Formula  Space group  Case  expt.  Functional  Remark  ΔH_f [eV/atom]
TiNiGeV  Pmn2₁  -  -  optB88-vdW  -  -0.30
Bi₂Te₂Se  R-3m  two-dimensional (2D) nanosheet, 1 layer  -  LDA  doubtful: it includes the strain energy of another functional's geometry  -0.21
NiGe  Pmmn  -  -  PBEsol  doubtful: it includes the strain energy of another functional's geometry  -0.27
Ti2TaNbV2N6  C2  -  -  r2SCAN  -  -1.43
Co3Pd  Imm2  -  -  PBE  doubtful: it includes the strain energy of another functional's geometry  0.10
Al₄P₃As  Amm2  -  -  PBEsol  -  -0.53
SnBiSbTe₄  R3m  -  -  LDA  -  -0.20
YSc2AlN4  C2/m  -  -  PET-OMAD-S (machine-learned potential)  -  -1.71
Mo₃SeS₅  -  two-dimensional (2D) nanosheet  -  AM05  doubtful: it includes the strain energy of another functional's geometry  -0.88
TaMoSe₄  Cm  -  -  MS2  doubtful: it includes the strain energy of another functional's geometry  -0.74
Zr₃HfCr₂N₆  P-62m  -  -  PBEsol  -  -1.29
PbSnO2  P4mm  -  -  LDA  doubtful: it includes the strain energy of another functional's geometry  -1.42
Ni₄AgCuSn₂  P4/mmm  -  -  SevenNet-l3i5 (machine-learned potential)  doubtful: it relaxed to a cell whose proportions differ from the given one's by over 8%  -0.12
ScAl₃N₄  Pm-3m  -  -  PET-OMAD-S (machine-learned potential)  -  -1.42
InGa₃AlP₄As  Cm  -  -  r2SCAN  -  -0.51
Hg₂AsI  R3m  -  -  PBE  doubtful: it includes the strain energy of another functional's geometry  -0.23
zinc-blende CdS  -  -  formation enthalpy = -148 kJ/mol (give or take 0.022, at 298 K, by oxide melt solution calorimetry)  PET-MAD-S 1.6 (machine-learned potential)  -  -0.83
Ge2BiSbTe5  R3m  -  -  revPBE  doubtful: it includes the strain energy of another functional's geometry  -0.12
hexagonal MoTe₂  -  two-dimensional (2D) nanosheet, 1 layer  -  PBE  doubtful: it includes the strain energy of another functional's geometry  -0.28
MoW₃S₁₂  P4  -  -  r2SCAN+D3(BJ)  -  -0.47
Hf₂S₂TeSe  P-1  -  -  SevenNet-l3i5 (machine-learned potential)  doubtful: it includes the strain energy of another functional's geometry  -1.33
GeSi₃O₈  Cmmm  -  -  PBE  -  -2.35
TaVO₅  P2₁/m  two-dimensional (2D) nanosheet, 1 layer  -  PBE+D3(BJ)  -  -2.46
ZrTiO4  C2/m  -  ZrTiO4 (orthorhombic alpha-PbO2 type, disordered, Pbcn): formation enthalpy = -2015 kJ/mol (powder, 298 K, oxide-melt solution calorimetry with tabulated oxide enthalpies)  PBEsol  -  -3.32